Calculated properties

Compound, Symmetry, Functional, Result, observed
Bi5Dy3Ti, P63/mcm, r2SCAN+rVV10, calculated density 10.92 g/cm3; E_hull (compound itself excluded from the hull) 60 meV/atom; DOS(EF) 0.33 per eV per atom, -
beta-stannous fluoride, -, r2SCAN+rVV10, net magnetization 0.0 μB per atom, -
Mn2SSe, Pmc21, r2SCAN+rVV10, calculated density 4.03 g/cm3; E_hull (compound itself excluded from the hull) 18 meV/atom; cohesive energy 4.17 eV per atom, -
rock-salt LiCl, Fm-3m, r²SCAN, electronic contribution to the dielectric constant from r2SCAN 2.84, "electronic permittivity 2.7 (NaCl type, infrared reflectivity oscillator fit)"
BF7RbSb, R3m, PBE, calculated density 2.84 g/cm3; E_hull (compound itself excluded from the hull) 34 meV/atom; cohesive energy 4.50 eV per atom, -
BCoFe2, Pnma, r²SCAN, net magnetization 1.6 μB per atom, -
Cl2CsLi5Te2, C222, PBE, net magnetization 0.0 μB per atom, -
WO2I2, I4/mmm, PBE, net magnetization 0.0 μB per atom, -
AlNiSc, Pnma, r²SCAN, E_form -0.6 eV per atom, -
defect chalcopyrite HgAl2Se4, I-4, HSEsol, volume 25 Å3/atom, volume 24.99 Å³/atom (diffraction)
B2Ir2Pb, Fddd, PBE, volume 15 Å3/atom, -
Ca2S5Y2, Cmc21, r2SCAN+rVV10, E_form -2.4 eV per atom, -
BCrF5, C2, r2SCAN+rVV10, calculated density 3.28 g/cm3; E_hull (compound itself excluded from the hull) 23 meV/atom; cohesive energy 4.99 eV per atom, -
YAgS2, R3m, r²SCAN, net magnetization 0.0 μB per atom, -
LaYV2O8, I-4m2, r²SCAN, calculated density 4.44 g/cm3; E_hull (compound itself excluded from the hull) 18 meV/atom; cohesive energy 6.62 eV per atom, -
nickel trichloride, P-1, r2SCAN+U+rVV10, site magnetic moment (max.) 1.18 Bohr magnetons; volume magnetization μ0M 0.00 T; energy advantage of parallel spin alignment over the best alternative arrangement -9 meV per magnetic atom, -